Calculated properties

Formula, Space group, System, measured, Theory, Remark, Result
CdI2-type zirconium ditelluride, -, +2.4% shear strain between [11-20] and [1-100], -, r2SCAN+D3(BJ), -, density of states within about 0.2 eV of the Fermi level 0.227 states/eV per atom; mean Fermi velocity 3.968 10⁵ m/s; energy relative to the unstrained cell 1.754 meV/atom; shear stress 0.760 GPa
TaW2C2, P63/mmc, -, -, LAK, -, density of states within about 0.2 eV of the Fermi level 0.489 states/eV per atom
γ-titanium aluminide, -, +1.5% uniaxial strain along [110], -, EAM (force field), -, "energy relative to the unstrained cell 0.387 meV/atom; uniaxial stress, positive in tension 0.468 GPa"
CuAuSn, I4/mmm, +2% biaxial strain in the (001) plane, -, r2SCAN+SOC, doubtful, energy relative to the unstrained cell 4.567 meV/atom
Mg6Ag2Ga, P-3m1, -, -, PET-MAD-S 1.6 (machine-learned potential), -, volume 19 Å³/atom
BaAl4S7, C2/c, -, "BaAl4S7 (Pmn21): volume = 22.61 Å³/atom (293 K, diffraction)", DFT-r2SCAN, -, volume 25 Å³/atom
CuNi3Sn3, Cm, -, -, HISS, -, computed band gap 0.0 eV
RuGa2, Fddd, -0.5% biaxial strain in the (001) plane, -, DFT-HSE06, -, longest distance from Ga to its first shell of neighbours 2.760 Å; strain normal to the (001) plane 0.322 %
Al5PAs4, Imm2, -, -, optB88-vdW, -, computed smallest direct gap 1.706 eV
ZrTi2N, Cmmm, -, -, PET-OMAD-S (machine-learned potential), without LO-TO splitting, top optical phonon 602 cm-1
BaGe5, P6/mmm, -, -, r2SCAN+rVV10, doubtful: it includes the strain energy of another functional's geometry, energy of formation -0.2 eV/atom
HfCoGe2, P4/nmm, -, -, DFT-r2SCAN, -, computed band gap 0.0 eV
TiMo2S6, Cm, +1% biaxial strain in the (100) plane, -, r2SCAN+D3(BJ), -, volume 18 Å³/atom
NaAgCdSeS, P3m1, +1.5% uniaxial strain along [1-100], -, DFT-r2SCAN, -, volume 23 Å³/atom
FeCo5Zn2, I4/mmm, -, -, DFT-PBEsol, -, net moment 1.2 μB/atom
ZnCdMnNbO6, P1, spins ferromagnetic, -, DFT-HSE06, -, computed band gap 2.5 eV
InGaAlSb3, P1, P1 order, -, MVS, -, computed band gap 0.0 eV
C5H3Cl2HgI2Bi, C2/c, -, -, rVV10, -, hole mass (harmonic mean over directions) 2.914 m_e
GaScN2, P-3m1, -, -, DFT (LDA), doubtful: it includes the strain energy of another functional's geometry, energy of formation -1.3 eV/atom
Mg2Ir3Ga, R-3m, on the lattice of Mg2Co3Ga, -, DFT-HSE06, -, density of states within about 0.2 eV of the Fermi level 0.619 states/eV per atom; shear modulus (Hill average) 38.92 GPa; Young's modulus (Hill average) 110.6 GPa; elastic constant C11 396.2 GPa; elastic constant C12 338.3 GPa; elastic constant C13 134.1 GPa
LuCo2Ga2, I4/mmm, -, -, PET-OMat-S (machine-learned potential), -, lowest optical phonon at the zone centre (negative if imaginary) 65.90 cm⁻¹
Cu4Hg2SnGeSe8, Amm2, -, -, DFT-PBEsol, -, volume 24 Å³/atom
Ag4PtCu3, C2/m, -, -, DFT-r2SCAN, -, energy of formation 0.1 eV/atom
Cs3MnO4, I-42m, -, -, r2SCAN0, -, largest spin moment on one atom 1.884 μB
Fe3Ni4, R3, -, -, DFT-PBEsol, -, net moment 1.5 μB/atom
Ru5Pt3, C2/m, -, -, SevenNet-0 (machine-learned potential), without LO-TO splitting, top optical phonon 230 cm-1
C12H8AgN5O3, C2, at 4.5 GPa, -, r2SCAN+D3(BJ), -, mean electron mass 1.76 m_e
PtCu3, P4/nmm, -, -, DFT-PBEsol, -, reflectance at 589 nm 68.01 %; refractive index at 589 nm 1.866; extinction coefficient at 589 nm 3.888; refractive index at 193 nm 1.280; extinction coefficient at 193 nm 1.582
rhenium hexachloride (ReCl6), P-31m, -, -, rev-vdW-DF2, -, volume 24 Å³/atom
SrRuO3, I4/mcm, -1.2% biaxial strain in the (100) plane, unstrained SrRuO3 (Pnma): volume = 12.08 Å³/atom (diffraction), DFT-PBEsol, doubtful, volume 12 Å³/atom
LiAgC2, P-6m2, -, -, HSE12, -, computed band gap 2.8 eV
Cu2SnS2Se, Cmc21, -, -, DFT-PBEsol, without LO-TO splitting, top optical phonon 343 cm-1